{"formula": "HfNi2Si2", "sg": "I4/mmm", "case": "-1.5% uniaxial deformation along [100]", "xc": "vdW-DF2", "cell volume per atom [Å³/atom]": 14.3}
{"formula": "UPO", "sg": "P4/nmm", "xc": "SevenNet-l3i5 (machine-learned potential)", "cell volume per atom [Å³/atom]": 14.3}
{"formula": "BaSrPd2Rh4In8", "sg": "P2/m", "xc": "PBEsol", "Debye temperature from elastic constants [K]": 227.2}
{"formula": "In2Ga2P3Sb", "sg": "Cm", "xc": "MACE-MPA-0 (machine-learned potential)", "cell volume per atom [Å³/atom]": 26.0}
{"formula": "FeAlSn", "sg": "I4mm", "xc": "r2SCAN", "electronic density of states near the Fermi level (within about 0.2 eV) [states/eV per atom]": 0.168, "average v_F [10⁵ m/s]": 6.693, "spin polarization P close to the Fermi level [%]": 95.94, "arithmetic mean of the Voigt and Reuss shear moduli [GPa]": 60.31, "Young's modulus E in the Hill approximation [GPa]": 155.8, "C11 [GPa]": 174.4}
{"formula": "Nb2Ni", "sg": "P4/nmm", "xc": "PBEsol", "wavenumber of the lowest-lying optical phonon at the Brillouin zone centre (negative if imaginary) [cm^-1]": 86.24}
{"formula": "Al7P4Sb3", "sg": "R3", "xc": "PET-OMat-S (machine-learned potential)", "arithmetic mean of the Voigt and Reuss shear moduli [GPa]": 37.86, "Young's modulus E in the Hill approximation [GPa]": 95.11, "C11 [GPa]": 122.2, "C12 [GPa]": 39.83, "C13 [GPa]": 32.17, "C33 [GPa]": 132.1}
{"formula": "WIrO4", "sg": "Cmmm", "case": "biaxial ε_∥ = -0.5%, (100) plane", "xc": "LDA", "cell volume per atom [Å³/atom]": 10.6}
{"formula": "PtSi2O4", "sg": "P21/c", "xc": "rev-vdW-DF2", "electron effective mass [m_0]": 0.68}
{"formula": "Pu2O2Te", "sg": "P-3m1", "xc": "HSE06", "remark": "doubtful", "computed bandgap [eV]": 0.00, "experimental value": "Pu2O2Te (I4/mmm): band gap 0.65 eV (resistivity against temperature)"}
{"formula": "Na2I3Br", "sg": "C2/m", "xc": "optB86b-vdW", "computed minimum direct band gap [eV]": 1.601}
{"formula": "Hf3PtS2Se6", "sg": "P2/m", "case": "+0.5% uniaxial strain along [010]", "xc": "r2SCAN50", "computed bandgap [eV]": 3.09}
{"formula": "orthorhombic LaTaO4", "xc": "HSE06", "computed bandgap [eV]": 4.88}
{"formula": "orthorhombic perovskite CdTiO3", "sg": "Pnma", "xc": "B3PW91", "absorption edge at α = 10 μm⁻¹ [eV]": 4.300, "reflectance at 589 nm [%]": 16.81, "n at 589 nm": 2.390, "Im(ñ) at 589 nm": 0.000, "n at 193 nm": 1.723, "Im(ñ) at 193 nm": 1.429}
{"formula": "Ti2W10Al3Cu", "sg": "Fmm2", "case": "biaxial ε_∥ = +4.5%, (001) plane", "xc": "CHGNet 0.3.0 (machine-learned potential)", "cell volume per atom [Å³/atom]": 16.5}
{"formula": "Ba3SrCu4O8", "sg": "Cm", "case": "biaxial ε_∥ = +1%, (010) plane", "xc": "PBEsol", "direction-averaged in-plane stress σ_ip (positive for tension) [GPa]": 1.720}
{"formula": "NiPdGe2O8", "sg": "Imm2", "xc": "r2SCAN", "density ρ [g/cm3]": 6.378, "⟨d_NN⟩ [Å]": 1.877, "cell parameter a [Å]": 6.214, "lattice parameter b [Å]": 6.243, "unit-cell edge length c [Å]": 5.883, "mean bond length between the Ge site and its 6 nearest neighbours [Å]": 1.885}
{"formula": "Nb2Pd", "sg": "Fmmm", "xc": "TM", "cell volume per atom [Å³/atom]": 16.6}
{"formula": "Sr2IrPt3Tl4", "sg": "P-4m2", "xc": "r2SCAN+SOC", "electronic density of states near the Fermi level (within about 0.2 eV) [states/eV per atom]": 0.446}
{"formula": "Co5Al", "sg": "P-62m", "case": "+1% biaxial strain in the (0001) plane", "xc": "r2SCAN", "computed bandgap [eV]": 0.00}
{"formula": "Ni2CuIn5", "sg": "Imm2", "case": "at 4 GPa", "xc": "r2SCAN", "electronic density of states near the Fermi level (within about 0.2 eV) [states/eV per atom]": 0.410}
{"formula": "Pb2FeTaO6", "sg": "P4/mmm", "xc": "r2SCAN", "remark": "not the ground state", "cell volume per atom [Å³/atom]": 12.9}
{"formula": "Hf5Zn", "sg": "P4/mmm", "xc": "WC", "electronic density of states near the Fermi level (within about 0.2 eV) [states/eV per atom]": 1.163}
{"formula": "Hg7O3Cl2", "sg": "Pbcm", "case": "+1% biaxial strain in the (001) plane", "xc": "r2SCAN", "cell volume per atom [Å³/atom]": 22.8, "experimental value": "unstrained Hg7O3Cl2 (Pbcm): volume 22.02 Å³/atom (diffraction)"}